Computed values

## B2 IrAl [Pm3̄m]
MACE-MPA-0 (machine-learned potential) results
V/N: 13.6 Å³/atom

## RuCoB2 [I-4m2], on the lattice of FeCoB2
DFT (r2SCAN) results
electronic density of states near the Fermi level (within about 0.2 eV): 0.532 states/eV per atom

## berthierite (FeSb₂S₄), under an applied pressure of 4 GPa
DFT (r2SCAN) results
V/N: 18.9 Å³/atom
measured: FeSb2S4 (Pnma) at ambient pressure: volume = 21.65 Å³/atom (diffraction)

## PbBiFeTiO6 [Imm2], +2% biaxial strain in the (001) plane
DFT (r2SCAN) results
remark: doubtful
direction-averaged hole mass m_h (harmonic mean): 0.566 mₑ